Simulation summary

Task: estimate the GGA-PBE result for the lacunar spinel GaTa4Se8(001) surface (thickness t = 10.3 Å) (remark: doubtful: it includes the strain energy of another functional's geometry).
Answer: E_surf 0.27 J m⁻²

Task: estimate the PBE+D3(BJ) result for Mo2ReS3Se3 in Cm.
Answer: average spacing between neighboring layers 6.217 angstrom

Q: What does HSE03 give for a two-dimensional structure of BiSbTe3 in C2/m (2L)?
A: The calculated smallest direct gap is 0.651 eV.

Q: What does PW91 give for the (100) surface of K4IrO4 in I4/m (7.8 Å film)?
A: The electron affinity is 0.93 eV.

Q: What does PET-OMAD-S (machine-learned potential) give for SrZn5 in P6/mmm?
A: The heat of formation is -0.22 eV/atom.

Q: What does PET-OMat-S (machine-learned potential) give for In2AlN3 in Cm?
A: The heat of formation is -0.42 eV/atom.

When ZrO2 (tetragonal, P42/nmc) is measured, the mean surface energy is 0.9 J/m² (nanostructure, surface enthalpy, nanocrystalline samples, area from XRD crystallite size, oxide melt solution calorimetry).
Task: estimate the r²SCAN result for the t-zirconium oxide(100) surface (thickness t = 7.2 Å).
Answer: E_surf 1.20 J m⁻²

Task: estimate the GFN1-xTB (tight binding) result for Ga substituting for Si (site 4 of 5) in TaSi5C6 in P3m1 (1 in 20).
Answer: density of states N(E) averaged over approximately EF ± 0.4 eV 0.236 states/eV per atom

Task: estimate the DFT-LDA result for Al substituting for Zn in LiNbO3-type ZnTiO3 in R3c (25% Al).
Answer: total spin moment per cell 1 μB and max. atomic spin moment ms 0.327 μB

Q: What does SevenNet-0 (machine-learned potential) give for the (010) surface of lutetium orthotantalate (LuTaO4) in Pc (thickness t = 15.3 Å)?
A: The E_surf is 0.96 J m⁻².

Task: estimate the r²SCAN result for ordered In0.5Ga0.5P in Cm.
Answer: reciprocal of the direction-averaged inverse hole effective mass 0.209 mₑ

Q: What does DFT-LDA give for the ordered Sc0.75Al0.25N(010) surface in C2/m (thickness t = 7.7 Å)?
A: The electron affinity is 3.22 eV.

Q: What does GGA-PBE give for a slab model of the (110) surface of NiFe (~9 Å thick ({100} of the parent cubic lattice), outermost Fe replaced by Ru)?
A: The electron work function is 4.85 eV.

Q: What does GGA-PBE give for TaNb in P4/nmm?
A: The heat of formation is 0.00 eV/atom.

Task: estimate the DFT-LDA result for HfSnS4 in C2/m (remark: doubtful: it includes the strain energy of another functional's geometry).
Answer: heat of formation -1.04 eV/atom

In experiments on bulk ZnGeAs2 (I-42d), the band gap is 1.15 eV.
Task: estimate the GGA-PBEsol result for the (11-20) surface of zinc germanium diarsenide (ZnGeAs2) in R3m (thickness t = 4.0 Å).
Answer: calculated smallest direct gap 1.119 eV